DFT results

Task: estimate the HSE06 hybrid DFT result for monoclinic TaBiBa₂O₆ ((010)-plane biaxial strain: +1.5%) (remark: doubtful).
Answer: harmonic mean of the directional hole effective masses 0.404 m₀

Q: What does DFT (PBEsol) give for HgCdSSe (No. 156) (under biaxial strain of -2.4% in the (0001) plane, other dimensions fixed) (remark: without LO-TO splitting)?
A: The top zone-centre optical mode is 272 cm-1.

Task: estimate the optB88-vdW result for AgYSSe (No. 4) (external pressure of 8 GPa).
Answer: harmonic mean of the directional hole effective masses 0.472 m₀

Q: What does PET-OMat-S (machine-learned potential) give for PtUAs₂ (No. 129)?
A: The GH is 40.83 GPa, the isotropic Young's modulus in the Voigt–Reuss–Hill (VRH) scheme is 109.8 GPa, the C11 is 167.2 GPa, the C12 is 144.6 GPa, the C13 is 67.11 GPa and the C33 is 177.5 GPa.

Task: estimate the DFT-LDA result for AlFe₂Mn (No. 123).
Answer: enthalpy of formation -0.1 eV atom⁻¹

Task: estimate the rVV10 result for C₄H₅ClN₂O₄ (No. 14) (external pressure of 3 GPa) (remark: doubtful: the result may have an error that comes from the set-up or the analysis).
Answer: electron effective mass m* 3.39 m₀

Task: estimate the r2SCAN meta-GGA result for Ni₅Pu (No. 191) (remark: doubtful).
Answer: average volume per atom 13 Å³ per atom
Experiment gives it a volume of 13.62 Å³/atom (diffraction).

Q: What does vdW-DF2 give for Mo2O2ICl7 (P1) (-1.5% biaxial strain in the (100) plane)?
A: The calculated minimum vertical band gap is 0.537 eV.

Task: estimate the DFT (PBEsol) result for Ga₅Sb₂AsS₃ (No. 25).
Answer: GH 21.02 GPa, isotropic Young's modulus in the Voigt–Reuss–Hill (VRH) scheme 53.24 GPa, polycrystalline Poisson's ratio ν (Hill average) 0.266, longitudinal sound velocity vl (polycrystalline) 3.821 km s⁻¹ and vt (polycrystal) 2.157 km s⁻¹

Q: What does DFT (PBEsol) give for PtZrGe₂ (No. 129) (external pressure of 2 GPa)?
A: The D(E) averaged from about 0.2 eV below to about 0.2 eV above EF is 0.472 states/eV per atom.

Q: What does HSE06 hybrid DFT give for Al₂B₄As₃PSb₂ (No. 8) (-1.5% axial strain in the [010] direction)?
A: The calculated minimum vertical band gap is 1.121 eV, the harmonic mean of the directional hole effective masses is 0.267 m₀, the strain-induced change in total energy is 2.451 meV atom⁻¹ and the axial stress under uniaxial loading (tensile positive) is -2.990 GPa.

Task: estimate the BEEF-vdW result for Zn₂MnSrBaAs₂O₂ (No. 107) (under biaxial strain of +1% in the (001) plane, other dimensions fixed).
Answer: largest local spin magnetic moment μ_spin 4.263 μ_B

Task: estimate the DFT (PBEsol) result for Sr3SiO (Pnma) (-2.4% biaxial strain in the (001) plane).
Answer: strain-induced change in total energy 9.140 meV atom⁻¹ and average in-plane stress (tensile positive) -2.493 GPa

Task: estimate the r2SCAN meta-GGA result for CrLi₂NaO₄ (No. 121) (external pressure of 7.5 GPa).
Answer: magnetic moment 0.1 μB per atom

Q: What does HSE06 hybrid DFT give for SnTa₂O₆ (No. 15)?
A: The average volume per atom is 13 Å³ per atom.
In experiments on SnTa2O6 (Cc), the volume is 12.85 Å³/atom (diffraction).

Q: What does r2SCAN meta-GGA give for Sn₄AsP₃ (No. 221)?
A: The wavenumber of the lowest-lying optical phonon at the Brillouin zone centre (negative if imaginary) is 53.15 cm-1.